Computed values

## tetragonal Hg1 Mg1 Te4 Zn2 (space group #115), -0.75% uniaxial strain along [100]
PBE results
lowest optical phonon at the zone centre (negative if imaginary): 26.48 cm⁻¹

## tetragonal Te5 Tl2 (space group #87)
PET-OMat-S+D3(BJ) (machine-learned potential) results
formation energy: -0.02 eV/atom

## NbZrV2Si4 (space group Pmm2)
rev-vdW-DF2 results
calculated band gap: 0.00 eV

## cubic Cu1 In2 (space group #225), -0.8% uniaxial strain along [001]
LDA results
remark: without LO-TO splitting
highest zone-center phonon frequency: 166 cm-1

## spinel MnO2
r2SCAN results
remark: doubtful: it includes the strain energy of another functional's geometry
formation energy: -1.88 eV/atom
experiment: MnO2 (pyrolusite, P42/mnm): formation enthalpy -520.3 kJ/mol (298 K)

## monoclinic Ga1 In2 N3 (space group #6), -1.2% uniaxial strain along [010]
PBEsol results
remark: doubtful: the gap is so narrow that the bands may be crossed or inverted
calculated smallest direct gap: 0.039 eV

## trigonal Au2 In1 Sb3 (space group #156)
r2SCAN results
density of states within about 0.4 eV of the Fermi level: 0.392 states/eV per atom

## MgZnO2 (space group Cm)
PBE results
remark: doubtful: it includes the strain energy of another functional's geometry
formation energy: -2.02 eV/atom

## hexagonal Ge6 Re6 Sc1 (space group #191)
PBE results
density of states within about 0.4 eV of the Fermi level: 0.793 states/eV per atom

## AlBN2 (space group P3m1), -2% biaxial strain in the (0001) plane
PBEsol results
remark: without LO-TO splitting
highest zone-center phonon frequency: 1025 cm-1

## monoclinic N3 Nb2 Ti1 (space group #12), C2/m order
PET-MAD-S 1.6 (machine-learned potential) results
formation energy: -1.44 eV/atom

## rhombohedral Cs2 O1 (space group #166), -3% biaxial strain in the (0001) plane, other dimensions held
PBE results
energy relative to the unstrained cell: 6.622 meV/atom
mean in-plane stress, positive in tension: -0.878 GPa

## α-GeTe (space group R3m), -1.5% biaxial strain in the (0001) plane
PBEsol results
volume: 25.8 Å³/atom
experiment: unstrained GeTe (Fm-3m): volume 27.16 Å³/atom (diffraction)

## cubic Co (space group #225)
RPBE results
elastic constant C12: 152.8 GPa
elastic constant C44: 132.2 GPa
largest spin moment on one atom: 1.688 μB
Poisson's ratio (Hill average): 0.289
longitudinal speed of sound in a polycrystal: 5.972 km/s
transverse speed of sound in a polycrystal: 3.251 km/s
experiment: C12 160 GPa (298 K), C44 92 GPa (298 K), Poisson's ratio 0.337 (β (fcc), 298 K); Co (P63/mmc): longitudinal speed of sound 5.827 km/s (298 K); Co (cubic close-packed (fcc), nanocrystalline, Fm-3m): ordered moment 1.8 μB (film, 21.6 nm, for Co, 300 K, SQUID magnetometry); Co (hcp, P63/mmc): transverse speed of sound 3037 m/s (polycrystal)

## BaPbTi2O6 (space group Amm2), -0.75% biaxial strain in the (001) plane
PBEsol results
mean electron effective mass: 0.73 m_e

## hexagonal O4 Si1 Sn1 (space group #187)
LDA results
density: 2.664 g/cm³
mean distance to the nearest neighbour: 1.674 Å
lattice constant a: 5.707 Å
lattice constant c: 9.315 Å
mean distance from the Sn site to its 4 nearest neighbours: 1.893 Å